DFT results

DFT-PBEsol predicts that rock-salt calcium oxide (space group Fm-3m) has a volume of 13.6 Å³/atom. When it is measured, the volume is 13.92 Å³/atom (298 K, diffraction).
RPBE gives Co2FeGa (space group Fm-3m) a volume of 12.0 Å³/atom. Experimentally, Co2FeGa (Fm-3m) has a volume of 11.80 Å³/atom (diffraction).
optB88-vdW gives senarmontite (antimony trioxide) a volume of 17.6 Å³/atom. In experiments on Sb2O3 (Fd-3m), the volume is 17.34 Å³/atom (diffraction).
optB88-vdW predicts that NaFeO2 (space group Pna21) has a volume of 13.5 Å³/atom. When NaFeO2 (Pna21) is measured, the volume is 13.60 Å³/atom (diffraction).
HSE06+D3 gives C15 CaAl2 (space group Fd-3m) a volume of 20.3 Å³/atom. As measured, it has a volume of 21.49 Å³/atom (diffraction).
HSEsol gives NdVO4 (space group I41/amd) a volume of 14.1 Å³/atom. As measured, it has a volume of 14.39 Å³/atom (diffraction).
DFT-r2SCAN gives C49 zirconium disilicide a volume of 16.8 Å³/atom. In experiments on it, the volume is 16.71 Å³/atom (diffraction).
HSEsol gives K2Zn(CN)4 (space group Fd-3m) a volume of 22.0 Å³/atom. In experiments on K2Zn(CN)4 (Fd-3m), the volume is 22.41 Å³/atom (diffraction).
MS2 gives yellow-phase cesium tin iodide a volume of 45.5 Å³/atom. Experimentally, it has a volume of 43.59 Å³/atom (300 K, diffraction).
RPBE predicts that GdMnO3 (space group Pnma) has a volume of 12.3 Å³/atom. When it is measured, the volume is 11.59 Å³/atom (diffraction).
vdW-DF-cx predicts that Pt2Si (space group I4/mmm) has a volume of 15.4 Å³/atom. Measurements on it find a volume of 15.49 Å³/atom (diffraction).
HSE06+D3 gives NbN (space group Fm-3m) a volume of 10.2 Å³/atom. As measured, it has a volume of 10.57 Å³/atom (diffraction).
r2SCANh gives monoclinic CaSi2O5 a volume of 10.0 Å³/atom. In the lab, it shows a volume of 10.00 Å³/atom (diffraction).
revTPSS predicts that Zn4Si2O7(OH)2·H2O (space group Imm2) has a volume of 11.8 Å³/atom. As measured, it has a volume of 11.48 Å³/atom (diffraction).
optB86b-vdW gives CrB-type ZrPd a volume of 18.8 Å³/atom.
SCAN predicts that epsilon-Cu3Sn (space group Cmcm) has a volume of 13.9 Å³/atom. In experiments on Cu3Sn (Cmcm), the volume is 14.29 Å³/atom (293 K, diffraction).
vdW-DF-cx predicts that MnP-type cobalt monophosphide has a volume of 11.2 Å³/atom. As measured, it has a volume of 11.66 Å³/atom (diffraction).
DFT-PBEsol predicts that half-Heusler LuPtBi (space group F-43m) has a volume of 23.7 Å³/atom.
DFT-PBEsol gives Na2WO4 (space group Fd-3m) a volume of 13.5 Å³/atom. Experiment gives it a volume of 13.59 Å³/atom (298 K, diffraction).
DFT-r2SCAN predicts that Ni2TiIn (space group Fm-3m) has a volume of 14.0 Å³/atom.
DFT-r2SCAN predicts that holmium nitride (space group Fm-3m) has a volume of 14.3 Å³/atom. Measurements on it find a volume of 14.44 Å³/atom (diffraction).
DFT-PBEsol predicts that CsCl-type ZrRu has a volume of 16.9 Å³/atom. Experimentally, ZrRu (Pm-3m) has a volume of 17.21 Å³/atom (diffraction).
MS2 predicts that Ni2B (space group I4/mcm) has a volume of 8.5 Å³/atom. In experiments on it, the volume is 8.82 Å³/atom (diffraction).
vdW-DF3-opt2 predicts that orthorhombic zinc germanium nitride (space group Pna21) has a volume of 11.5 Å³/atom. Measurements on it find a volume of 11.40 Å³/atom (diffraction).